Simulation summary

Calculations on a substitutional oxygen impurity at the nitrogen site in tetragonal RuCaBN (P4/nmm, No. 129) (1 in 8) with HSE06 hybrid DFT yield a density of states within about 0.4 eV of the Fermi level of 0.369 states/eV per atom.
With HSE06 hybrid DFT, we obtain for Au substituting for Ag in CaMgAgGa (F-43m) (1 in 8) a density of states within about 0.4 eV of the Fermi level of 0.378 states/eV per atom.
With BEEF-vdW, we obtain for tetragonal Co2B (I4/mcm, No. 140) a density of states within about 0.4 eV of the Fermi level of 1.021 states/eV per atom, a spin polarisation near the Fermi level of -51.45 % and a largest spin moment on one atom of 1.020 μB. Measurements on Co2B (I4/mcm) find an ordered moment of 0.81 μB (single crystal, for Co, magnetometry).
With r2SCAN+D3(BJ), we obtain for a substitutional iodine impurity at the selenium site (site 4 of 7) in trigonal Ta2Hf3S3Se7 (P3m1, No. 156) (1 in 21) a density of states within about 0.4 eV of the Fermi level of 0.353 states/eV per atom.
Calculations on orthorhombic ScGe2 (Fddd, No. 70) with DFT (PBEsol) yield a density of states within about 0.4 eV of the Fermi level of 0.420 states/eV per atom.
Calculations on a neutral tellurium-on-selenium antisite (next to 2 Mo and 1 Nb) in a sheet of Mo2NbSe4Te2 (27-atom cell) with HSE06 hybrid DFT yield a density of states within about 0.4 eV of the Fermi level of 0.342 states/eV per atom.
With HISS, we obtain for tetragonal Rh2Ti2La (I4/mmm, No. 139) a density of states within about 0.4 eV of the Fermi level of 0.743 states/eV per atom.
With r2SCAN-L, we obtain for a neutral native magnesium interstitial in tetragonal Al3MgSr (I-4m2, No. 119) (45-atom cell) a density of states within about 0.4 eV of the Fermi level of 0.299 states/eV per atom.
With SCAN+rVV10, we obtain for AuNiSb (F-43m) a density of states within about 0.4 eV of the Fermi level of 0.518 states/eV per atom.
Calculations on a neutral C vacancy in NbMo3C2N2 (P-6m2) (32-atom cell) with HSE06 hybrid DFT yield a density of states within about 0.4 eV of the Fermi level of 0.241 states/eV per atom.
With r2SCAN+SOC, we obtain for a substitutional calcium impurity at the strontium site in orthorhombic PdSr2Ba (Cmcm, No. 63) (1 in 12) a density of states within about 0.4 eV of the Fermi level of 0.772 states/eV per atom.
With DFT (PBEsol), we obtain for orthorhombic CuMgPI (Pmm2, No. 25) a density of states within about 0.4 eV of the Fermi level of 0.466 states/eV per atom.
With r2SCAN meta-GGA, we obtain for a substitutional lanthanum impurity at the zirconium site in tetragonal ZrS (P4/nmm, No. 129) (1 in 16) a density of states within about 0.4 eV of the Fermi level of 0.560 states/eV per atom.
With r2SCAN+SOC, we obtain for rhombohedral IrCa2B (R3m, No. 160) a density of states within about 0.4 eV of the Fermi level of 0.580 states/eV per atom.
With mTASK, we obtain for Mg2FeGa3 (Cmcm) a density of states within about 0.4 eV of the Fermi level of 0.302 states/eV per atom, a spin polarisation near the Fermi level of -15.18 % and a largest spin moment on one atom of 2.714 μB.
With SCAN, we obtain for a neutral silicon vacancy defect (next to 1 Mo, 2 Nb, 5 Si and 2 W) in tetragonal Mo2WNbSi8 (I4/mmm, No. 139) (24-atom cell) a density of states within about 0.4 eV of the Fermi level of 0.379 states/eV per atom.
With DFT-LDA, we obtain for a substitutional cobalt impurity at the platinum site (site 2 of 3) in monoclinic Pt3Ti4ZrSi8 (Pm, No. 6) (1 in 6) a density of states within about 0.4 eV of the Fermi level of 0.585 states/eV per atom.
Calculations on MnGa12 (Im-3) with MVS yield a density of states within about 0.4 eV of the Fermi level of 0.374 states/eV per atom, a spin polarisation near the Fermi level of -8.22 % and a largest spin moment on one atom of 3.570 μB.
Calculations on tetragonal RhSc4Mg3 (P4/mmm, No. 123) with r2SCAN+D3(BJ)-ATM yield a density of states within about 0.4 eV of the Fermi level of 0.761 states/eV per atom, a spin polarisation near the Fermi level of 10.80 % and a largest spin moment on one atom of 0.308 μB.
With DFT (PBEsol), we obtain for tetragonal BiSn3Ag4Ba2 (P-4m2, No. 115) a density of states within about 0.4 eV of the Fermi level of 0.447 states/eV per atom.
Calculations on a neutral Ga-on-In antisite (next to 4 P) in In3GaP2Sb2 (R3m) (32-atom cell) with r2SCAN+D3(BJ) yield a density of states within about 0.4 eV of the Fermi level of 0.036 states/eV per atom.
Calculations on neutral interstitial carbon in tetragonal ZnCu6Ni (P4/mmm, No. 123) (32-atom cell) with HSE06 hybrid DFT yield a density of states within about 0.4 eV of the Fermi level of 0.238 states/eV per atom.
With OFR2, we obtain for a substitutional arsenic impurity at the antimony site in orthorhombic Ga2Hf5Sb (Fmmm, No. 69) (1 in 4) a density of states within about 0.4 eV of the Fermi level of 0.977 states/eV per atom.
With DFT-LDA, we obtain for trigonal Ga3In3N4As2 (P3m1, No. 156) a density of states within about 0.4 eV of the Fermi level of 0.154 states/eV per atom.
With TM, we obtain for a substitutional ruthenium impurity at the molybdenum site in orthorhombic MoP2 (Cmc2_1, No. 36) (1 in 12) a density of states within about 0.4 eV of the Fermi level of 0.193 states/eV per atom.
Calculations on monoclinic RuTa3Se8 (Cm, No. 8) with optB88-vdW yield a density of states within about 0.4 eV of the Fermi level of 0.452 states/eV per atom.
With DFT (PBEsol), we obtain for a neutral platinum vacancy defect in hexagonal Pt3Ti2Zr3 (P6_3/mcm, No. 193) (32-atom cell) a density of states within about 0.4 eV of the Fermi level of 1.121 states/eV per atom.
With HSE06 hybrid DFT, we obtain for a neutral V vacancy in Ba2V2O5 (P4/mmm) (36-atom cell) a density of states within about 0.4 eV of the Fermi level of 0.060 states/eV per atom, a spin polarisation near the Fermi level of 79.41 %, a net spin moment of the cell of 11 μB and a largest spin moment on one atom of 1.655 μB.
With DFT (PBEsol), we obtain for monoclinic Zr5S8 (C2/m, No. 12) a density of states within about 0.4 eV of the Fermi level of 0.395 states/eV per atom.
With HSEsol, we obtain for hexagonal ZnPt2Sc (P6_3/mmc, No. 194) a density of states within about 0.4 eV of the Fermi level of 0.336 states/eV per atom.
Calculations on a substitutional vanadium impurity at the niobium site in trigonal NbTaHf (P3m1, No. 156) (1 in 9) with HSEsol yield a density of states within about 0.4 eV of the Fermi level of 0.961 states/eV per atom.
With DFT (PBEsol), we obtain for a substitutional manganese impurity at the iron site in cubic NiFeSr2O6 (Fm-3m, No. 225) (1 in 4) a density of states within about 0.4 eV of the Fermi level of 0.598 states/eV per atom and a largest spin moment on one atom of 2.484 μB.